Lattice constant c: theory against experiment

hexagonal GeSb2Te4
- calculated, PBE: 39.4 Å
- calculated, rVV10: 41.34 Å
- calculated, rev-vdW-DF2: 39.32 Å
- expt.: 41.13 Å (21-layer polytype, powder, X-ray diffraction)
- expt.: 41.125 Å (stable, layered)

hexagonal YSi2
- calculated, r2SCAN: 3.984 Å
- calculated, HSE06: 4.002 Å
- calculated, PBEsol: 3.887 Å
- calculated, LDA: 3.861 Å
- calculated, PBE: 3.955 Å
- expt.: 4.14 Å (diffraction)

calomel (HgCl)
- calculated, r2SCAN+rVV10: 11.01 Å
- calculated, PBE: 11.05 Å
- calculated, LDA: 10.85 Å
- calculated, r2SCAN: 11.03 Å
- calculated, PBEsol: 10.93 Å
- expt.: 10.91 Å (calomel, 299 K, X-ray diffraction)
- expt.: 10.955 Å (303 K, X-ray powder diffraction)
- expt.: 10.88 Å

HfRhGe (P-62m)
- calculated, r2SCAN: 3.913 Å
- calculated, PBEsol: 3.89 Å
- expt.: 3.882 Å (X-ray powder diffraction)